DFT results

In experiments on SnO2 (P42/mnm), the density is 6.95 g/cm³ (298 K). Calculations on SnO2 (I-42d) with PBEsol yield a crystal density of 3.808 g/cm^3, a ⟨d_NN⟩ of 1.948 Å, an a of 5.777 Å, a lattice parameter c of 7.875 Å and an average of the 4 shortest interatomic distances from the Sn site of 1.948 Å.
With PET-OMat-S (machine-learned potential), we obtain for Cd7Se8Zn (P3m1) an incompressibility of 46 GPa.
With PBEsol, we obtain for MgPbSSe (R3m) (remark: doubtful: it includes the strain energy of another functional's geometry) a formation enthalpy of -0.90 eV per atom.
When Cu (Fm-3m) is measured, the C44 is 75 GPa (single crystal, 300 K), the Poisson's ratio is 0.326, the longitudinal speed of sound is 4760 m/s (fcc), the transverse speed of sound is 2.26 km/s (mean value) and the Debye temperature is 320 K (fcc, 298 K, calorimetric). Calculations on Cu with revPBE yield an elastic tensor component C44 of 73.51 GPa, a Poisson's ratio (Hill) of 0.334, a polycrystalline longitudinal elastic wave velocity v_l of 4.718 km s⁻¹, a polycrystalline transverse sound velocity of 2.354 km s⁻¹ and a Debye temperature from elastic wave velocities of 340.4 K.
With PBE, we obtain for Zn2SSe (P-4m2) (+3% biaxial strain in the (001) plane, other dimensions held) (remark: doubtful) a one-third of the trace of the high-frequency dielectric tensor of 6.785 and an orientationally averaged refractive index in the long-wavelength limit of 2.605.
Calculations on Br2Li4Se2Sr (P4/mmm) with PET-OMAD-S (machine-learned potential) yield a volume of 25.0 Å³ per atom.
With PET-OMat-S (machine-learned potential), we obtain for Hg2Se3Zn (C2) (remark: without LO-TO splitting) a highest-frequency Γ mode without LO–TO splitting of 225 cm^-1.
With r2SCAN, we obtain for Ge3Si2Sn (P3m1) (uniaxial strain ε = +0.5% along [0001]) a volume of 23.7 Å³ per atom.
Experimentally, GdNiAl4 (Cmcm) has a = 4.086, b = 15.52, c = 6.612 Å (single crystal, 293 K, single-crystal X-ray diffraction, on the paper's own axes). Calculations on GdNiAl4 (Cmcm) with PBE+U yield an a of 4.081 Å, a lattice parameter b of 15.52 Å and a lattice parameter c of 6.635 Å.
Calculations on BaO6SrTiZr (P4/n) with SevenNet-0+D3(BJ) (machine-learned potential) yield a highest phonon frequency at q = 0 for the cell used in the calculation of 806.0 cm^-1 and an energy difference ΔE with respect to the I-4 ordered configuration of -3.574 meV per atom.
Calculations on a sheet of Mo2S3Te (+1.5% in-plane biaxial strain) with PBE yield an electron affinity χ of 4.20 eV.
Experimentally, Cd2O4Sn (Pbam) has a = 5.546, b = 9.888, c = 3.193 Å (diffraction, on the paper's own axes). With PBE, we obtain for Cd2O4Sn (Pbam) an a of 5.645 Å, a lattice parameter b of 10.11 Å, a lattice parameter c of 3.241 Å, a crystal density of 7.317 g/cm^3 and a ⟨d_NN⟩ of 2.157 Å.
With PET-MAD-S 1.6+D3(BJ) (machine-learned potential), we obtain for In4N3Cl3 (Cm) (-0.5% biaxial strain in the (001) plane) an energy relative to the unstrained structure of 0.303 meV per atom and an average in-plane stress (tensile positive) of -0.471 GPa.
With PBEsol, we obtain for GeO6Sb2 (R3) a theoretical lowest direct bandgap of 1.910 eV.
Calculations on CLaLuO (R3m) (uniaxial strain ε = -1.5% along [0001]) with r2SCAN yield an energy relative to the unstrained structure of 2.137 meV per atom and a uniaxial stress σ (positive in tension) of -2.503 GPa.
Calculations on GaMgO4Sc (Imma) with PBEsol yield a CBM effective mass of 0.34 m₀.
Calculations on C2Nb3 (Pnma) with LDA yield a DOS near E_F (about ±0.4 eV) of 0.496 states/eV per atom.
In the lab, Ba2CoMoO6 (Fm-3m) shows an ordered moment of 2 μB (for Co, 4 K, neutron diffraction). Calculations on double perovskite Ba2CoMoO6 with HSE03 yield a largest local spin magnetic moment μ_spin of 2.731 μ_B.
With PBEsol, we obtain for Ge3N8Si2Sn (Pm) ((001)-plane biaxial strain: +1%) (remark: doubtful) a hole effective mass (harmonic mean over directions) of 1.901 m₀.
Experimentally, Si0.5Ge0.5 (alloy, amorphous) has an optical gap of 1.45 eV (film, hydrogenated a-Si,Ge:H, about 50 at.% Ge, glow discharge, Tauc plot). With PBE0, we obtain for GeSi (P3m1) (at p = 3 GPa) a theoretical electronic band gap of 1.63 eV.
Calculations on CrMnTe2 (P-3m1) with AM05 yield a DOS near E_F (about ±0.2 eV) of 0.645 states/eV per atom, an average electron speed at the Fermi level of 3.197 10⁵ m/s, a spin polarization P close to the Fermi level of -4.16 % and a largest local spin magnetic moment μ_spin of 3.599 μ_B.
With MACE-MPA-0 (machine-learned potential), we obtain for Mg2N2Ni3Pd3 (P4mm) (remark: doubtful: it relaxed to a cell whose proportions differ from the given one's by over 8%; without LO-TO splitting) a highest-frequency Γ mode without LO–TO splitting of 597 cm^-1.
With PBE, we obtain for AlN4Sc2Y (C2/m) a CBM effective mass of 0.29 m₀.
Calculations on Zr2HfO6 (Immm) with SevenNet-0 (machine-learned potential) yield a volume of 11.2 Å³ per atom.
In the lab, Al2Cu (I4/mcm) shows a shear modulus of 41.4 GPa (4.2 K, ultrasonic pulse-echo). In the lab, Al2Cu (theta phase, I4/mcm) shows a Young's modulus of 109.9 GPa (4.2 K, pulse-echo-overlap ultrasound). Calculations on fluorite-type Al2Cu (Fm-3m) with PBEsol yield a DOS near E_F (about ±0.2 eV) of 0.281 states/eV per atom, an average electron speed at the Fermi level of 11.43 10⁵ m/s, an isotropic shear modulus μ (Hill approximation) of 58.70 GPa, a VRH-averaged elastic modulus E of 148.1 GPa, an elastic tensor component C11 of 170.2 GPa and an elastic tensor component C12 of 70.03 GPa.
As measured, Pd (Fm-3m) has a volume of 14.71 Å³/atom (diffraction). With LAK, we obtain for Pd (Fm-3m) a volume of 16.4 Å³ per atom.
Calculations on Pt3PdSi4 (Pm) (+2.4% biaxial strain in the (100) plane) with SevenNet-l3i5 (machine-learned potential) yield a volume of 15.7 Å³ per atom.
With PBE+D3(BJ), we obtain for GaInTe2 (P-6m2) (remark: without LO-TO splitting) a highest-frequency Γ mode without LO–TO splitting of 271 cm^-1.
With PBE, we obtain for MoNbAl6 (C2/m) (at 8 GPa) a DOS near E_F (about ±0.2 eV) of 0.402 states/eV per atom.
Measurements on unstrained CSi (alpha, wurtzite, P63mc) find an electron mass of 0.6 m_e (300 K). Calculations on 14H-CSi ((0001)-plane biaxial strain: +1.6%) with PBEsol yield a CBM effective mass of 0.44 m₀.
With MACE-MPA-0 (machine-learned potential), we obtain for HfO6Pb2Ti (P4mm) a frequency of the lowest Γ-point optical mode (negative values denote imaginary frequencies) of -92.99 cm^-1.
Calculations on a sheet of ZrSnS4 (+2.4% uniaxial strain in its plane, at right angles to a shortest lattice vector) with r2SCAN yield a transverse in-plane strain ε_trans of -0.437 %.